{"formula": "RhCo₂Cu₂B₂", "sg": "Pbam", "xc": "PBE", "lattice constant a [Å]": 6.137, "lattice parameter b [Å]": 8.634, "unit cell dimension c [Å]": 2.655}
{"formula": "Ga4AsN3", "sg": "P-43m", "xc": "MACE-MPA-0 (machine-learned potential)", "remark": "without LO-TO splitting", "highest-frequency Γ mode without LO–TO splitting [cm-1]": 389}
{"formula": "wurtzite AlN", "sg": "P63mc", "case": "-2% biaxial strain in the (0001) plane", "xc": "HSE06", "calculated lowest direct band-gap energy E_dir [eV]": 5.746, "lab value": "unstrained AlN (wurtzite, P63mc): band gap = 6.1 eV (0 K)"}
{"formula": "Al₄N₃P", "sg": "Amm2", "xc": "r2SCAN", "min. optical phonon freq. at Γ (imag. as negative) [cm-1]": 161.5}
{"formula": "WMo", "sg": "Cmmm", "case": "biaxially strained by +0.75% in the (010) plane", "xc": "PW91", "remark": "doubtful", "energy difference ΔE with respect to the unstrained lattice [meV atom⁻¹]": 2.468}
{"formula": "In₂PAs", "sg": "P-4m2", "case": "uniaxial [001] strain of +2%", "xc": "r2SCAN", "volume [Å^3/atom]": 27.2}
{"formula": "HfCoSiGe", "sg": "Pm", "xc": "MACE-MPA-0 (machine-learned potential)", "min. optical phonon freq. at Γ (imag. as negative) [cm-1]": 69.12}
{"formula": "rock-salt lead monotelluride", "xc": "PBE", "remark": "without LO-TO splitting", "highest-frequency Γ mode without LO–TO splitting [cm-1]": 25, "lab value": "highest zone-centre phonon = 31.46 cm⁻¹ (rocksalt, 296 K, inelastic neutron scattering)"}
{"formula": "bcc Fe", "sg": "Im-3m", "xc": "RPBE", "density of states within about 0.2 eV of the Fermi energy [states/eV per atom]": 0.994, "average v_F [10⁵ m/s]": 3.780, "spin polarisation of the electronic states near the Fermi level [%]": 39.61, "largest local spin magnetic moment μ_spin [μ_B]": 2.254, "direction-averaged Drude plasma frequency [eV]": 6.495, "⟨ρλ⟩ (orientational average) [10⁻¹⁶ Ω m²]": 5.650, "lab value": "ordered moment = 2.22 μB (bcc, for Fe, polarised neutron diffraction), plasma energy = 4.09 eV (by Drude fit to optical constants)"}
{"formula": "hexagonal lanthanum sesquioxide", "xc": "SevenNet-l3i5 (machine-learned potential)", "elastic tensor component C44 [GPa]": 50.71, "polycrystalline Poisson's ratio ν (Hill average)": 0.370, "longitudinal wave velocity of the polycrystalline aggregate [km s⁻¹]": 4.863, "transverse sound velocity v_t of the polycrystalline aggregate [km s⁻¹]": 2.211, "Debye temperature derived from elastic moduli [K]": 290.8, "lab value": "Debye temperature = 433 K"}
{"formula": "Zn4S3Se", "sg": "P3m1", "xc": "PBE+D3", "m_h* (harmonic average over directions) [m0]": 0.387}
{"formula": "In₄AlAs₂Sb₃", "sg": "R3m", "xc": "PBEsol", "ΔH_f [eV atom⁻¹]": -0.10}